In the lab, LiO (P63/mmc) at ambient pressure shows a density of 2.3 g/cm³. LiO [P42/mnm] (at 20 GPa) was studied in DFT-HSE06, where its lattice constant a equals 4.015 Å, its lattice constant c equals 3.571 Å, its density equals 2.646 g/cm³, its mean distance to the nearest neighbour equals 1.653 Å, its shortest distance from O to its first shell of neighbours equals 1.484 Å and its longest distance from O to its first shell of neighbours equals 1.484 Å. RuPt [P4/nmm] was studied in DFT-r2SCAN (remark: without LO-TO splitting), where its top optical phonon equals 242 cm-1. Within SCAN, trigonal C4SiTaZr2 [P3m1, no. 156] (+3% biaxial strain in (11-20), no Poisson relaxation) is found to have a density of states within about 0.2 eV of the Fermi level of 0.411 states/eV per atom. Li2AgAl3Te6 [P31m] was studied in DFT-HSE06, where its density equals 5.046 g/cm³, its mean distance to the nearest neighbour equals 2.762 Å, its lattice constant a equals 7.016 Å, its lattice constant c equals 7.475 Å, its mean distance from Ag to its 4 nearest neighbours equals 2.845 Å and its mean distance from Li to its 4 nearest neighbours equals 2.819 Å. monoclinic AgBaBiTe3 [P21/m, no. 11] was studied in DFT-r2SCAN, where its density equals 6.603 g/cm³, its mean distance to the nearest neighbour equals 3.071 Å, its lattice constant a equals 9.406 Å, its lattice constant b equals 4.575 Å, its lattice constant c equals 10.07 Å and its β of the conventional cell equals 103.7 °. hexagonal N2WZn [P63mc, no. 186] was studied in RPA@r²SCAN, where its energy of formation equals -0.35 eV/atom. Within DFT-r2SCAN, Lu4S2TeSeH4 [C2/m] is found to have an energy of formation of -1.49 eV/atom. Within DFT-PBEsol, tetragonal Ga2Se4Sr [I422, no. 97] is found to have a bulk modulus of 34 GPa. Within PET-OMAD-S (machine-learned potential), Cs2RbTlCl4 [I4/mmm] (+1% uniaxial strain along [001]) (remark: without LO-TO splitting) is found to have a top optical phonon of 131 cm-1. Within r²SCAN+SOC, Ta2Zr4C3 [P3m1] is found to have a computed band gap of 0.00 eV. Experiment gives GeSe (gamma, hexagonal layered, P63mc) a highest zone-centre phonon of 269 cm⁻¹ (Raman spectroscopy). Within DFT (LDA), rhombohedral GeSe [R-3m, no. 166] (remark: without LO-TO splitting) is found to have a top optical phonon of 253 cm-1. rhombohedral F6PTl [R-3m, no. 166] (+1.6% biaxial strain in (0001), no Poisson relaxation) was studied in DFT-PBEsol, where its mean electronic relative permittivity equals 2.223, its long-wavelength refractive index (mean over directions) equals 1.491 and its lowest optical phonon at the zone centre (negative if imaginary) equals 25.45 cm⁻¹.